Simulation summary

Formula  Symmetry  Case  Theory  Remark  Result  experimental value
NaNbO3  R3c  -  DFT (r2SCAN)  -  lattice thermal conductivity at 300 K, averaged over x, y and z 3.811 W/(m·K); phonon thermal conductivity perpendicular to the c-axis at 300 K 3.725 W/(m·K); κ<sub>L</sub> along the c axis at 300 K 3.983 W/(m·K); κ<sub>l</sub>,avg (300 K, no isotope scattering) 3.812 W/(m·K)  -
zinc-blende GaN  F-43m  -  DFT-PBEsol  -  lattice thermal conductivity at 300 K, averaged over x, y and z 206.8 W/(m·K); κ<sub>l</sub>,avg (300 K, no isotope scattering) 288.0 W/(m·K)  GaN (P63mc): thermal conductivity = 220 W/(m K)
AlB<sub>2</sub>PAs<sub>2</sub>  Imm2  pressure: 10 GPa  PET-MAD-S 1.6 (machine-learned potential)  -  lattice thermal conductivity at 300 K, averaged over x, y and z 124.7 W/(m·K); κ<sub>l</sub>,avg (300 K, no isotope scattering) 125.7 W/(m·K)  -
wurtzite ZnSe  -  -  DFT-PBEsol  -  lattice thermal conductivity at 300 K, averaged over x, y and z 16.73 W/(m·K); phonon thermal conductivity perpendicular to the c-axis at 300 K 16.31 W/(m·K); κ<sub>L</sub> along the c axis at 300 K 17.57 W/(m·K); κ<sub>l</sub>,avg (300 K, no isotope scattering) 17.47 W/(m·K)  ZnSe (F-43m): thermal conductivity = 18 W/(m K) (polycrystal, CVD); ZnSe (cubic, F-43m): thermal conductivity = 18 W/(m K) (single crystal)
wolframite InTaO<sub>4</sub>  -  -  DFT (r2SCAN)  doubtful: two programs disagree under PBEsol  lattice thermal conductivity at 300 K, averaged over x, y and z 12.28 W/(m·K); κ<sub>l</sub>,avg (300 K, no isotope scattering) 12.29 W/(m·K)  -
InGa2Al2As5  Imm2  -  DFT-PBEsol  doubtful  lattice thermal conductivity at 300 K, averaged over x, y and z 16.80 W/(m·K); κ<sub>l</sub>,avg (300 K, no isotope scattering) 16.90 W/(m·K)  -
MgCdSSe  Pmm2  pressure: 0.5 GPa  PET-OMAD-S (machine-learned potential)  -  lattice thermal conductivity at 300 K, averaged over x, y and z 6.603 W/(m·K); κ<sub>l</sub>,avg (300 K, no isotope scattering) 6.783 W/(m·K)  -
RuAsTe  P21/c  -  PET-OMat-S+D3(BJ) (machine-learned potential)  -  lattice thermal conductivity at 300 K, averaged over x, y and z 23.38 W/(m·K); κ<sub>l</sub>,avg (300 K, no isotope scattering) 25.21 W/(m·K)  -
zinc-blende LiF  -  -  DFT-PBEsol  -  lattice thermal conductivity at 300 K, averaged over x, y and z 30.72 W/(m·K); κ<sub>l</sub>,avg (300 K, no isotope scattering) 30.97 W/(m·K)  LiF (Fm-3m): thermal conductivity = 14.2 W/(m K) (295 K, experimental value quoted from Sirdeshmukh's Alkali Halides handbook)
Hg4Se3Te  Pmm2  -  DFT-PBEsol  doubtful: two programs disagree under PBEsol  lattice thermal conductivity at 300 K, averaged over x, y and z 0.784 W/(m·K); κ<sub>l</sub>,avg (300 K, no isotope scattering) 0.785 W/(m·K)  -
polar orthorhombic HfO<sub>2</sub>  Pca2<sub>1</sub>  biaxially strained by -1% in the (100) plane  PET-OMAD-S (machine-learned potential)  -  lattice thermal conductivity at 300 K, averaged over x, y and z 11.12 W/(m·K); κ<sub>l</sub>,avg (300 K, no isotope scattering) 11.15 W/(m·K)  unstrained HfO2 (phase not stated): thermal conductivity = 1.7 W/(m K) (298 K, typical insulator ceramic, specific gravity 9.0)
zinc-blende AlAs  F-43m  -  DFT (r2SCAN)  -  lattice thermal conductivity at 300 K, averaged over x, y and z 100.4 W/(m·K); κ<sub>l</sub>,avg (300 K, no isotope scattering) 100.4 W/(m·K)  thermal conductivity = 84 W/(m K) (bulk, approximate value)
MgO  P4<sub>2</sub>/mnm  -1.5% uniaxial strain parallel to [110]  DFT (r2SCAN)  -  lattice thermal conductivity at 300 K, averaged over x, y and z 79.36 W/(m·K); phonon thermal conductivity perpendicular to the c-axis at 300 K 71.11 W/(m·K); κ<sub>L</sub> along the c axis at 300 K 95.88 W/(m·K); κ<sub>l</sub>,avg (300 K, no isotope scattering) 86.35 W/(m·K)  unstrained MgO (Fm-3m): thermal conductivity = 34.3 W/(m K) (ceramic, 293 K, 3-7% porosity), thermal conductivity = 37.7 W/(m K) (298 K), thermal conductivity = 60 W/(m K) (295 K)
Si<sub>2</sub>N<sub>2</sub>O  Cmc2<sub>1</sub>  biaxially strained by -3% in the (010) plane  PET-OMAD-S (machine-learned potential)  -  lattice thermal conductivity at 300 K, averaged over x, y and z 62.35 W/(m·K); κ<sub>l</sub>,avg (300 K, no isotope scattering) 63.17 W/(m·K)  -
InAl<sub>4</sub>N<sub>5</sub>  R-3m  pressure: 12 GPa  PET-MAD-S 1.6+D3(BJ) (machine-learned potential)  -  lattice thermal conductivity at 300 K, averaged over x, y and z 23.96 W/(m·K); phonon thermal conductivity perpendicular to the c-axis at 300 K 27.44 W/(m·K); κ<sub>L</sub> along the c axis at 300 K 16.99 W/(m·K); κ<sub>l</sub>,avg (300 K, no isotope scattering) 23.99 W/(m·K)  -
tetragonal SnHgLi2Te4  I-42m, no. 121  -  PET-OMAD-S (machine-learned potential)  -  lattice thermal conductivity at 300 K, averaged over x, y and z 0.958 W/(m·K); phonon thermal conductivity perpendicular to the c-axis at 300 K 1.132 W/(m·K); κ<sub>L</sub> along the c axis at 300 K 0.610 W/(m·K); κ<sub>l</sub>,avg (300 K, no isotope scattering) 0.964 W/(m·K)  -
zinc-blende AlSb  -  -  DFT (r2SCAN)  -  lattice thermal conductivity at 300 K, averaged over x, y and z 61.44 W/(m·K); κ<sub>l</sub>,avg (300 K, no isotope scattering) 64.90 W/(m·K)  thermal conductivity = 0.57 W/(cm K) (cubic, 300 K)
zircon (ZrSiO<sub>4</sub>)  -  -  PET-MAD-S 1.6+D3(BJ) (machine-learned potential)  -  lattice thermal conductivity at 300 K, averaged over x, y and z 24.65 W/(m·K); phonon thermal conductivity perpendicular to the c-axis at 300 K 22.29 W/(m·K); κ<sub>L</sub> along the c axis at 300 K 29.38 W/(m·K); κ<sub>l</sub>,avg (300 K, no isotope scattering) 25.27 W/(m·K)  thermal conductivity = 6.1 W/(m K) (zircon, ceramic), thermal conductivity = 0.0401 W/(cm K) (zircon, single crystal, in the basal plane, 318.7 K, natural crystal with some impurity), thermal conductivity = 4.8 W/(m K) (zircon, along c, 298 K)
SiGe  R-3m  -  PET-MAD-S 1.6 (machine-learned potential)  -  lattice thermal conductivity at 300 K, averaged over x, y and z 59.54 W/(m·K); phonon thermal conductivity perpendicular to the c-axis at 300 K 64.75 W/(m·K); κ<sub>L</sub> along the c axis at 300 K 49.12 W/(m·K); κ<sub>l</sub>,avg (300 K, no isotope scattering) 67.25 W/(m·K)  -
BiAsTe<sub>3</sub>  P2<sub>1</sub>/m  -  PET-OMAD-S (machine-learned potential)  doubtful  lattice thermal conductivity at 300 K, averaged over x, y and z 0.789 W/(m·K); κ<sub>l</sub>,avg (300 K, no isotope scattering) 0.790 W/(m·K)  -
GaAlB2N4  R3m  at 6 GPa  PET-OMAD-S (machine-learned potential)  -  lattice thermal conductivity at 300 K, averaged over x, y and z 51.80 W/(m·K); phonon thermal conductivity perpendicular to the c-axis at 300 K 65.70 W/(m·K); κ<sub>l</sub>,avg (300 K, no isotope scattering) 54.66 W/(m·K)  -
B3 MgSe  -  -  DFT-PBEsol  -  lattice thermal conductivity at 300 K, averaged over x, y and z 18.39 W/(m·K); κ<sub>l</sub>,avg (300 K, no isotope scattering) 19.67 W/(m·K)  -
TiSiO4  I41/amd  -  DFT (r2SCAN)  -  lattice thermal conductivity at 300 K, averaged over x, y and z 10.22 W/(m·K); phonon thermal conductivity perpendicular to the c-axis at 300 K 10.72 W/(m·K); κ<sub>L</sub> along the c axis at 300 K 9.204 W/(m·K); κ<sub>l</sub>,avg (300 K, no isotope scattering) 10.29 W/(m·K)  -
MgZnO<sub>2</sub>  P4/nmm  -  PET-OMAD-S (machine-learned potential)  -  lattice thermal conductivity at 300 K, averaged over x, y and z 10.21 W/(m·K); phonon thermal conductivity perpendicular to the c-axis at 300 K 11.04 W/(m·K); κ<sub>L</sub> along the c axis at 300 K 8.527 W/(m·K); κ<sub>l</sub>,avg (300 K, no isotope scattering) 10.40 W/(m·K)  -
Sn2S3Se  Ima2  -  PET-MAD-S 1.6 (machine-learned potential)  -  lattice thermal conductivity at 300 K, averaged over x, y and z 5.099 W/(m·K); κ<sub>l</sub>,avg (300 K, no isotope scattering) 5.182 W/(m·K)  -
Cd<sub>2</sub>Zn<sub>3</sub>S<sub>5</sub>  R3m  -  PET-OMAD-S (machine-learned potential)  -  lattice thermal conductivity at 300 K, averaged over x, y and z 7.197 W/(m·K); phonon thermal conductivity perpendicular to the c-axis at 300 K 8.159 W/(m·K); κ<sub>l</sub>,avg (300 K, no isotope scattering) 7.482 W/(m·K)  -
1T-SnSe<sub>2</sub>  P-3m1  -  PET-MAD-S 1.6+D3(BJ) (machine-learned potential)  -  lattice thermal conductivity at 300 K, averaged over x, y and z 5.491 W/(m·K); phonon thermal conductivity perpendicular to the c-axis at 300 K 7.648 W/(m·K); κ<sub>L</sub> along the c axis at 300 K 1.177 W/(m·K); κ<sub>l</sub>,avg (300 K, no isotope scattering) 5.583 W/(m·K)  thermal conductivity = 6.9 W/(m K) (single crystal, in the basal plane, 300 K, laser flash), thermal conductivity = 0.9 W/(m K) (single crystal, along c, 300 K, laser flash)
Al<sub>2</sub>O<sub>3</sub>  Cmc2<sub>1</sub>  -  PET-OMat-S (machine-learned potential)  -  lattice thermal conductivity at 300 K, averaged over x, y and z 29.47 W/(m·K); κ<sub>l</sub>,avg (300 K, no isotope scattering) 29.53 W/(m·K)  Al2O3 (α, R-3c): thermal conductivity = 40 W/(m K) (approximate)
2H-CuAlO<sub>2</sub>  -  -4.5% uniaxial strain parallel to [1-100]  PET-OMAD-S (machine-learned potential)  -  lattice thermal conductivity at 300 K, averaged over x, y and z 53.88 W/(m·K); phonon thermal conductivity perpendicular to the c-axis at 300 K 55.88 W/(m·K); κ<sub>L</sub> along the c axis at 300 K 49.87 W/(m·K); κ<sub>l</sub>,avg (300 K, no isotope scattering) 54.60 W/(m·K)  unstrained CuAlO2 (delafossite, R-3m): thermal conductivity = 3.5 W/(m K) (298 K, bulk material), thermal conductivity = 3.5 W/(m K) (298 K)
HfSiO<sub>4</sub>  P-42<sub>1</sub>m  -  DFT-PBEsol  doubtful: two programs disagree under PBEsol  lattice thermal conductivity at 300 K, averaged over x, y and z 5.517 W/(m·K); phonon thermal conductivity perpendicular to the c-axis at 300 K 5.801 W/(m·K); κ<sub>L</sub> along the c axis at 300 K 4.948 W/(m·K); κ<sub>l</sub>,avg (300 K, no isotope scattering) 5.529 W/(m·K)  HfSiO4 (I41/amd): thermal conductivity = 11 W/(m K) (polycrystal, 295 K)
BaZnAsF  P4/nmm  -  PET-MAD-S 1.6 (machine-learned potential)  -  lattice thermal conductivity at 300 K, averaged over x, y and z 4.026 W/(m·K); phonon thermal conductivity perpendicular to the c-axis at 300 K 4.694 W/(m·K); κ<sub>L</sub> along the c axis at 300 K 2.691 W/(m·K); κ<sub>l</sub>,avg (300 K, no isotope scattering) 4.050 W/(m·K)  -
LiSr<sub>2</sub>CuO<sub>4</sub>  P4/mmm  -  DFT (r2SCAN)  -  lattice thermal conductivity at 300 K, averaged over x, y and z 6.398 W/(m·K); phonon thermal conductivity perpendicular to the c-axis at 300 K 5.811 W/(m·K); κ<sub>L</sub> along the c axis at 300 K 7.572 W/(m·K); κ<sub>l</sub>,avg (300 K, no isotope scattering) 6.458 W/(m·K)  -